Computed values

mBJ gives HfSnTe2Se2 in C2, #5 a calculated band gap of 0.83 eV.
HSE06@PBE gives a 2D form of Sn3S2Se4 in Cm, #8 (2 layers) a calculated band gap of 1.32 eV.
DFT (LDA) gives a (11-20) slab of TiWC2 in R-3m, #166 (7.6 Å film) a calculated band gap of 0.00 eV.
HSE06@PBE predicts that a (11-20) slab of ordered Hg0.25Zn0.75S in P3m1, #156 (5.8 Å film) has a calculated band gap of 3.18 eV.
DFT (LDA) predicts that a (10-10) slab of AgNiSn2 in P-3m1, #164 (14.3 Å film) has a calculated band gap of 0.00 eV.
PBE0@PBE gives Ba4Te3S in Pm-3m a calculated band gap of 2.99 eV.
DFT-PBEsol predicts that LaZn3Si2 in P6/mmm, #191 has a calculated band gap of 0.00 eV.
In experiments on CrCl3 (2D monolayer of edge-sharing CrCl6 octahedra, R-3), the band gap is 2.68 eV (monolayer, film, 4.3 K, scanning tunnelling spectroscopy). DFT-r2SCAN predicts that a 2D form of rhombohedral CrCl3 in R-3, #148 (2 layers) has a calculated band gap of 2.50 eV.
DFT-HSE06 predicts that YScNb2O8 in P2, #3 has a calculated band gap of 4.89 eV.
WC gives a (11-20) slab of MgPb in R-3m, #166 (8.9 Å film) a calculated band gap of 0.00 eV.
Measurements on Ga2O3 (C2/m) find a band gap of 5.0 eV (β). HSE06@PBE gives monoclinic Ga2O3 a calculated band gap of 3.66 eV.
WC predicts that zinc-blende GeC has a calculated band gap of 1.68 eV.
As measured, SnS (orthorhombic monolayer, Pnma) has an optical gap of 1.4 eV (monolayer, UV-visible absorption). r2SCAN+rVV10 gives a 2D form of alpha-SnS (2 layers) a calculated band gap of 1.25 eV.
DFT-HSE06 predicts that ordered Hf0.5Zr0.5TiN2O in P1, #1 has a calculated band gap of 2.83 eV.
In experiments on SnO2 (Pbcn), the band gap is 3.74 eV (film, optical transmission). HSE06@PBE predicts that the (001) surface of alpha-PbO2-type SnO2 in Pbcn (5.3 Å film) has a calculated band gap of 2.16 eV.
r2SCAN+D3(BJ) predicts that a (001) slab of W2MoSi6 in C222, #21 (13.2 Å film) has a calculated band gap of 0.00 eV.
In the lab, WSSe (R3m) shows an optical gap of 1.77 eV (film, 1 layer, 295 K, micro-photoluminescence peak). PBE+D3(BJ) predicts that a 2D form of WSSe in R3m, #160 (1 layer) has a calculated band gap of 1.79 eV.
Experiment gives AlP (F-43m) a band gap of 2.45 eV (300 K, indirect absorption edge). GW (G0W0 from PBE) predicts that zinc-blende AlP in F-43m, #216 has a calculated band gap of 2.28 eV.
As measured, CdTe (P63mc) has a band gap of 1.47 eV (film, UV-Vis absorption). HSE06@PBE predicts that a (10-10) slab of wurtzite CdTe in P63mc, #186 (12.1 Å film) has a calculated band gap of 1.82 eV.
DFT-PBE predicts that ordered Mg0.2Cd0.2Zn0.6O in Cm, #8 has a calculated band gap of 0.84 eV.
DFT-PBEsol gives Mn6MgInC2 in Fm-3m, #225 a calculated band gap of 0.00 eV.
PBE0@PBE predicts that the (100) surface of Ba4In2S5Te2 in P4/mbm (4.2 Å film) has a calculated band gap of 3.24 eV.
DFT-r2SCAN gives a (100) slab of ordered Sc0.75In0.25N in I4/mmm, #139 (6.8 Å film) a calculated band gap of 1.65 eV.
As measured, GaSe (P63/mmc) has an optical gap of 3.3 eV (nanostructure, 1 layer, cathodoluminescence). HSE06@PBE predicts that a 2D form of β-GaSe in P63/mmc, #194 (2 layers) has a calculated band gap of 2.25 eV.
DFT (LDA) gives TiMo2WFe8 in P3m1 a calculated band gap of 0.00 eV.
When Cd0.25Zn0.75O (alloy, P63mc) is measured, the band gap is 2.46 eV (film, near-band-edge luminescence). HSEsol predicts that a (11-20) slab of ordered Cd0.25Zn0.75O in P3m1, #156 (8.2 Å film) has a calculated band gap of 2.41 eV.
PBE+D3(BJ) gives a 2D form of TaMoS4 in Pmmn, #59 (2 layers) a calculated band gap of 0.00 eV.
PBE+D3 gives a (110) slab of ordered Ge0.5Si0.5O2 in I41md, #109 (6.5 Å film) a calculated band gap of 2.95 eV.
HSE06@PBE gives the (110) surface of SnGeSeTe in P4mm (8.9 Å film) (remark: doubtful: the step to a band edge, which was taken from another method's bands, may not hold here) a calculated band gap of 0.85 eV.
DFT-PBEsol predicts that a (010) slab of ordered W0.5Mo0.5Si2 in Cmmm, #65 (11.7 Å film) has a calculated band gap of 0.00 eV.
r2SCAN+D3(BJ) predicts that a (11-20) slab of BeSiP2 in R3m, #160 (10.8 Å film) has a calculated band gap of 0.36 eV.
DFT-PBEsol gives the (11-20) surface of MgHg2S3 in P3m1 (6.2 Å film) a calculated band gap of 1.45 eV.